Simulation summary

We ran r²SCAN+U on triclinic Ni3(PO4)2 (space group P-1, #2) and found that its antiferromagnetic transition temperature is 21 K, its mean-field estimate of the ordering temperature is 31 K, its Weiss temperature is -23 K, its spin wave (SW) bandwidth W_SW is 10 meV, its fastest spin-wave speed is 3.1 km/s and its lowest spin-wave speed c_min is 1.4 km/s. In experiments on Ni3(PO4)2 (P21/c), the Néel temperature is 17.1 K (roughly).

We ran r2SCAN on orthorhombic LaCoIn4 (space group Pmma, #51) and found that its plasma frequency is 1.73 eV, its rms electron group velocity at E_F is 3.01 ×10⁵ m/s, its figure of merit ρ_0λ is 59.3 ×10⁻¹⁶ Ω m², its plasma frequency along the direction where it is lowest is 1.60 eV, its maximum plasma frequency is 1.91 eV and its product of bulk resistivity and mean free path (ρ_0λ) along the optimal axis is 51.2 ×10⁻¹⁶ Ω m².